Calculated properties

Formula  Space group  System  Functional  Remark  Result  lab value
Ga2Ni7O10 (-212) surface  P-1  -  r2SCAN+U  -  surface formation energy 1.07 J/m^2  -
beta-O4SiSr2  P21/c  -  r2SCAN+rVV10  -  density ρ 4.60 g/cm3; energy relative to the most stable decomposition products -64 meV per atom; cohesive energy (E_coh) 6.23 eV per atom  O4SiSr2 (orthorhombic, Pnma): density 4.5 g/cm³ (298 K)
BiCd2Te4  R-3m  -  r2SCAN+rVV10  -  magnetic moment per atom 0.00 Bohr magnetons per atom  -
Bi2Ga3La3O12  Ia-3d  -  r2SCAN, harmonic  -  frequency of the lowest-lying optic mode at the Brillouin-zone centre (r²SCAN, imaginary taken as negative) 47 cm-1; r2SCAN frequency of the highest-lying Γ phonon before the LO-TO correction 654 cm-1; softest cell-doubling zone-boundary phonon in r2SCAN (imaginary frequencies given as negative) 49 cm-1; max. imag. phonon freq. (r2SCAN, listed as negative, 0 if none) 0 cm-1; maximum phonon frequency (r2SCAN) 654 cm-1; mean phonon wavenumber at the r²SCAN level 291 cm-1  -
AsGa2In2O10Tl  R-3  -  r2SCAN+rVV10  -  mean atomic volume 11.8 A^3/atom  -
orthorhombic GeSe  -  -  r2SCAN+D4  -  shear elastic modulus 20 GPa; elastic modulus (E) 47 GPa  -
CdN40Sn20Zn19  P-4  -  HSE06  -  E_form 0.05 eV per atom  -
Li12HgCd5S12  C2  -  the study of doping limits (r2SCAN+rVV10, against HSE06's band edges)  -  n-type doping limit below the conduction band minimum 0.83 eV; p-type doping limit above the VBM 0.90 eV; lower of the two doping limits, each measured into the gap from its band edge 0.83 eV  -
GeLa3LiS7  P63  -  r2SCAN+rVV10  -  magnetic moment per atom 0.00 Bohr magnetons per atom  -
ZrP  Fm-3m  -  r²SCAN  -  magnetic moment per atom 0.00 Bohr magnetons per atom  -
NiPtW  C2/c  -  r²SCAN  -  mean atomic volume 13.8 A^3/atom  -
AcB2C (0001) surface  R-3m  -  r²SCAN  -  surface formation energy 1.31 J/m^2  -
Sc4TaC4  C2/m  -  r²SCAN  -  shear elastic modulus 112 GPa; elastic modulus (E) 269 GPa  -
Ca2P2O7·H2O  P21/c  -  r²SCAN  -  shear elastic modulus 30 GPa; elastic modulus (E) 74 GPa  -
La(SeO3)F  P21/c  -  r²SCAN  -  bulk elastic modulus 63 GPa  -
Ga3Ir3Ni2  R-3m  -  r²SCAN  -  mean atomic volume 13.1 A^3/atom  -
Nd2O7Si2 (100) surface  P-1  against: SiC  r²SCAN  about 0.3 eV more on a face of like energy; 4f levels left out  ionisation energy I at the semilocal level 7.56 eV; semilocal EA 2.03 eV  -
Se2SrTeTl4  I4/mcm  -  r2SCAN+rVV10  -  shear elastic modulus 16 GPa; elastic modulus (E) 40 GPa  -
BiInSn6Te8  Fm-3m  -  r²SCAN  -  calculated band-gap energy 0.00 eV  -
BC7K  P6/mmm  -  r2SCAN, with faces that a learned potential relaxed and DFT didn't  -  energy of formation of a 5 nm nanocrystal based on surface slabs optimised with an ML potential instead of DFT 0.073 eV per atom  -
AlO28Si8Y7  C2  -  PBE0  -  E_form -3.32 eV per atom  -
O12RbZr6  R-3  -  r²SCAN  -  density ρ 4.82 g/cm3; energy relative to the most stable decomposition products 144 meV per atom; cohesive energy (E_coh) 7.03 eV per atom; Fermi-level density of states 0.27 per eV per atom  -
Al2LaPt3  P6/mmm  point defect V_Pt^{0}  r2SCAN with the RPA's correction  -  V_Pt formation energy (RPA-corrected) 2.67 eV  -
La2Se4Sr  I-42d  -  r²SCAN  -  shear elastic modulus 31 GPa; elastic modulus (E) 80 GPa  -
Sr11P6O2  P-4m2  -  r²SCAN  -  density ρ 3.67 g/cm3; cohesive energy (E_coh) 4.00 eV per atom  -
BiHf4O16Zr3  P1  -  r²SCAN  -  calculated band-gap energy 1.03 eV  -
AlCo2Ta (211) surface  Fm-3m  -  r²SCAN  -  electron work function 4.07 eV  -
HfN3Sc2  P-3m1  -  r2SCAN+rVV10  -  density ρ 7.56 g/cm3; energy relative to the most stable decomposition products 13 meV per atom; cohesive energy (E_coh) 7.15 eV per atom; Fermi-level density of states 0.17 per eV per atom  -
defect pyrochlore CsO6TaTe  Imma  -  HSE06  -  calculated smallest direct gap 4.62 eV; density ρ 6.52 g/cm3; energy relative to the most stable decomposition products -89 meV per atom  -
InAl4Sb5  Imm2  (100) surface  r2SCAN+rVV10  -  surface formation energy 0.71 J/m^2  -
NaRuO3  Pnma  -  HSE06  -  calculated band-gap energy 1.37 eV  -
pyrochlore Nb2O7Sn2  -  -  HSE06  -  calculated band-gap energy 1.53 eV  band gap 2.3 eV (powder, diffuse reflectance absorption edge)